CuAu-ordered InAgSe<sub>2</sub> by r2SCAN+rVV10 (remark: without LO-TO splitting) -> highest-frequency Γ mode without LO–TO splitting 211 cm⁻¹ [experiment: InAgSe2 (I-42d): highest zone-centre phonon = 219 cm⁻¹ (single crystal, polarised far-infrared reflectivity at room temperature)]